{"compound": "MnFeCo6", "space_group": "P4/mmm", "method": "SevenNet-l3i5 (machine-learned potential)", "elastic stiffness c44 [GPa]": 144.2, "Voigt-Reuss-Hill Poisson ratio ν_VRH": 0.316, "longitudinal sound velocity v_l (polycrystalline) [km s⁻¹]": 5.620, "polycrystalline shear wave velocity [km s⁻¹]": 2.915, "θ_D from elastic constants [K]": 440.3}
{"compound": "Zr2AuCuSi4", "space_group": "P-4m2", "method": "PET-MAD-S 1.6 (machine-learned potential)", "elastic stiffness c44 [GPa]": 94.78}
{"compound": "Al2PBi", "space_group": "R3m", "method": "PET-OMat-S (machine-learned potential)", "elastic stiffness c44 [GPa]": 24.25}
{"compound": "In5PAs2Sb2", "space_group": "R3m", "method": "PET-MAD-S 1.6 (machine-learned potential)", "elastic stiffness c44 [GPa]": 21.05, "Voigt-Reuss-Hill Poisson ratio ν_VRH": 0.303, "Vickers hardness (empirical model) [GPa]": 3.515, "longitudinal sound velocity v_l (polycrystalline) [km s⁻¹]": 3.881, "polycrystalline shear wave velocity [km s⁻¹]": 2.064, "θ_D from elastic constants [K]": 220.1}
{"compound": "ScBiFe2O6", "space_group": "R3", "method": "SevenNet-l3i5 (machine-learned potential)", "elastic stiffness c44 [GPa]": 57.05}
{"compound": "TlScTe2", "space_group": "R-3m", "method": "PET-OMat-S (machine-learned potential)", "elastic stiffness c44 [GPa]": 26.80, "Voigt-Reuss-Hill Poisson ratio ν_VRH": 0.230, "longitudinal sound velocity v_l (polycrystalline) [km s⁻¹]": 3.068, "polycrystalline shear wave velocity [km s⁻¹]": 1.817, "θ_D from elastic constants [K]": 188.3}
{"compound": "EuPbTe2", "space_group": "R-3m", "method": "PET-OMat-S (machine-learned potential)", "elastic stiffness c44 [GPa]": 31.18, "Voigt-Reuss-Hill Poisson ratio ν_VRH": 0.275, "longitudinal sound velocity v_l (polycrystalline) [km s⁻¹]": 2.956, "polycrystalline shear wave velocity [km s⁻¹]": 1.647, "θ_D from elastic constants [K]": 165.7}
{"compound": "Zn2SnGeO6", "space_group": "R3", "method": "rigid-ion Morse (force field)", "elastic stiffness c44 [GPa]": 105.8, "Voigt-Reuss-Hill Poisson ratio ν_VRH": 0.279, "longitudinal sound velocity v_l (polycrystalline) [km s⁻¹]": 7.228, "polycrystalline shear wave velocity [km s⁻¹]": 4.003, "θ_D from elastic constants [K]": 611.8}
{"compound": "AuCuSnBi", "space_group": "P3m1", "method": "SevenNet-l3i5 (machine-learned potential)", "elastic stiffness c44 [GPa]": 20.63, "Voigt-Reuss-Hill Poisson ratio ν_VRH": 0.401, "longitudinal sound velocity v_l (polycrystalline) [km s⁻¹]": 3.013, "polycrystalline shear wave velocity [km s⁻¹]": 1.224, "θ_D from elastic constants [K]": 145.4}
{"compound": "AgCu3O2", "space_group": "R-3m", "method": "vdW-DF-cx", "elastic stiffness c44 [GPa]": -0.62}
{"compound": "Tl4HfSnF12", "space_group": "P-3m1", "method": "MACE-MPA-0 (machine-learned potential)", "elastic stiffness c44 [GPa]": 9.78, "Voigt-Reuss-Hill Poisson ratio ν_VRH": 0.326, "longitudinal sound velocity v_l (polycrystalline) [km s⁻¹]": 2.351, "polycrystalline shear wave velocity [km s⁻¹]": 1.194, "θ_D from elastic constants [K]": 150.6}
{"compound": "ScGa2AlO6", "space_group": "R3", "method": "SevenNet-l3i5+D3(BJ) (machine-learned potential)", "elastic stiffness c44 [GPa]": 84.47, "Voigt-Reuss-Hill Poisson ratio ν_VRH": 0.305, "longitudinal sound velocity v_l (polycrystalline) [km s⁻¹]": 7.885, "polycrystalline shear wave velocity [km s⁻¹]": 4.175, "θ_D from elastic constants [K]": 646.2}
{"compound": "Pt2BC2", "space_group": "I4/mmm", "method": "SevenNet-l3i5 (machine-learned potential)", "elastic stiffness c44 [GPa]": 0.71}
{"compound": "ScYN2", "space_group": "P4/mmm", "method": "PBE", "elastic stiffness c44 [GPa]": 138.4}
{"compound": "Mg4TiSiO8", "space_group": "F-43m", "method": "PBEsol", "elastic stiffness c44 [GPa]": 101.0, "Voigt-Reuss-Hill Poisson ratio ν_VRH": 0.266, "longitudinal sound velocity v_l (polycrystalline) [km s⁻¹]": 9.018, "polycrystalline shear wave velocity [km s⁻¹]": 5.091, "θ_D from elastic constants [K]": 783.0}
{"compound": "TiSi3C4", "space_group": "R3m", "method": "PET-OMAD-S+D3(BJ) (machine-learned potential)", "elastic stiffness c44 [GPa]": 40.64, "Voigt-Reuss-Hill Poisson ratio ν_VRH": 0.307}
{"compound": "In2PN", "space_group": "P-4m2", "method": "MACE-MPA-0 (machine-learned potential)", "elastic stiffness c44 [GPa]": 33.62}
{"compound": "Zn3STe2", "space_group": "P3m1", "method": "Stillinger-Weber (force field)", "elastic stiffness c44 [GPa]": 25.57, "Voigt-Reuss-Hill Poisson ratio ν_VRH": 0.329, "longitudinal sound velocity v_l (polycrystalline) [km s⁻¹]": 4.889, "polycrystalline shear wave velocity [km s⁻¹]": 2.467, "θ_D from elastic constants [K]": 279.8}
{"compound": "Ag3Sn", "space_group": "Pm-3m", "system": "at the lattice parameters of Pt3Sn", "method": "PBE", "elastic stiffness c44 [GPa]": 59.38, "unscreened plasma energy averaged over polarisation directions [eV]": 8.351, "orientation-averaged ρλ product [10⁻¹⁶ Ω m²]": 8.923, "Voigt-Reuss-Hill Poisson ratio ν_VRH": 0.383, "longitudinal sound velocity v_l (polycrystalline) [km s⁻¹]": 4.553, "polycrystalline shear wave velocity [km s⁻¹]": 1.982}
{"compound": "InGaNAs", "space_group": "P3m1", "method": "PBE", "remark": "doubtful", "elastic stiffness c44 [GPa]": 22.45, "Voigt-Reuss-Hill Poisson ratio ν_VRH": 0.357, "longitudinal sound velocity v_l (polycrystalline) [km s⁻¹]": 4.095, "polycrystalline shear wave velocity [km s⁻¹]": 1.932, "θ_D from elastic constants [K]": 239.4}
{"compound": "bcc Ta", "method": "revPBE", "elastic stiffness c44 [GPa]": 74.39, "Voigt-Reuss-Hill Poisson ratio ν_VRH": 0.353, "longitudinal sound velocity v_l (polycrystalline) [km s⁻¹]": 4.169, "polycrystalline shear wave velocity [km s⁻¹]": 1.986, "θ_D from elastic constants [K]": 251.2, "observed": "C44 81.8 GPa (single crystal, 298 K, adiabatic), Poisson's ratio 0.35 (bcc, soft annealed), longitudinal speed of sound 4100 m/s (bcc), transverse speed of sound 2036 m/s (293 K), Debye temperature 245 K (bcc, calorimetric, approximate)"}
{"compound": "VSiO4", "space_group": "I4_1md", "method": "MACE-MPA-0 (machine-learned potential)", "elastic stiffness c44 [GPa]": 139.5, "Voigt-Reuss-Hill Poisson ratio ν_VRH": 0.278, "longitudinal sound velocity v_l (polycrystalline) [km s⁻¹]": 9.840, "polycrystalline shear wave velocity [km s⁻¹]": 5.453, "θ_D from elastic constants [K]": 865.2}
{"compound": "2H-CuInO2", "space_group": "P6_3/mmc", "method": "MACE-MPA-0 (machine-learned potential)", "elastic stiffness c44 [GPa]": 16.29, "Voigt-Reuss-Hill Poisson ratio ν_VRH": 0.366, "longitudinal sound velocity v_l (polycrystalline) [km s⁻¹]": 5.002, "polycrystalline shear wave velocity [km s⁻¹]": 2.299, "θ_D from elastic constants [K]": 317.0}
{"compound": "AlB4N5", "space_group": "R3m", "method": "PET-MAD-S 1.6 (machine-learned potential)", "elastic stiffness c44 [GPa]": 179.7}
{"compound": "trigonal Te", "space_group": "P3_121", "method": "LDA", "elastic stiffness c44 [GPa]": 52.99, "Voigt-Reuss-Hill Poisson ratio ν_VRH": 0.243, "longitudinal sound velocity v_l (polycrystalline) [km s⁻¹]": 3.424, "polycrystalline shear wave velocity [km s⁻¹]": 1.994, "θ_D from elastic constants [K]": 209.6, "observed": "C44 30.94 GPa (single crystal), Poisson's ratio 0.33 (hexagonal), longitudinal speed of sound 2610 m/s (hexagonal, 293 K), transverse speed of sound 1.41 km/s (polycrystal, 98% dense, ultrasonic pulse-echo), Debye temperature 153 K (low-temperature value)"}
{"compound": "LiFeO2", "space_group": "R-3m", "method": "MACE-MPA-0 (machine-learned potential)", "remark": "doubtful: the cell is unstable against strain in DFT", "elastic stiffness c44 [GPa]": 38.06, "Voigt-Reuss-Hill Poisson ratio ν_VRH": 0.277, "longitudinal sound velocity v_l (polycrystalline) [km s⁻¹]": 6.963, "polycrystalline shear wave velocity [km s⁻¹]": 3.865, "θ_D from elastic constants [K]": 599.0, "observed": "LiFeO2 (alloy, Fm-3m): Debye temperature 592 K (calorimetric, T³ term of low-temperature heat capacity)"}
{"compound": "Ca2PbSnO6", "space_group": "P4/mmm", "method": "MACE-MPA-0 (machine-learned potential)", "elastic stiffness c44 [GPa]": 49.05}
{"compound": "fcc Ti", "method": "revTPSS", "elastic stiffness c44 [GPa]": 66.79}
{"compound": "W2NbGeSi5", "space_group": "I4mm", "method": "PET-MAD-S 1.6 (machine-learned potential)", "elastic stiffness c44 [GPa]": 178.6, "Voigt-Reuss-Hill Poisson ratio ν_VRH": 0.165, "longitudinal sound velocity v_l (polycrystalline) [km s⁻¹]": 6.641, "polycrystalline shear wave velocity [km s⁻¹]": 4.206, "θ_D from elastic constants [K]": 572.2}
{"compound": "CuCo2", "space_group": "P-6m2", "method": "MACE-MPA-0 (machine-learned potential)", "elastic stiffness c44 [GPa]": 55.45, "Voigt-Reuss-Hill Poisson ratio ν_VRH": 0.315, "longitudinal sound velocity v_l (polycrystalline) [km s⁻¹]": 5.443, "polycrystalline shear wave velocity [km s⁻¹]": 2.829, "θ_D from elastic constants [K]": 420.1}
{"compound": "MgZn4O5", "space_group": "R3m", "method": "MACE-MPA-0 (machine-learned potential)", "elastic stiffness c44 [GPa]": 37.07, "Voigt-Reuss-Hill Poisson ratio ν_VRH": 0.347, "longitudinal sound velocity v_l (polycrystalline) [km s⁻¹]": 6.135, "polycrystalline shear wave velocity [km s⁻¹]": 2.969, "θ_D from elastic constants [K]": 429.3}
{"compound": "Ge3S2Se", "space_group": "P-3m1", "method": "PBE", "elastic stiffness c44 [GPa]": 61.63, "Voigt-Reuss-Hill Poisson ratio ν_VRH": 0.197, "longitudinal sound velocity v_l (polycrystalline) [km s⁻¹]": 5.096, "polycrystalline shear wave velocity [km s⁻¹]": 3.132, "θ_D from elastic constants [K]": 372.1}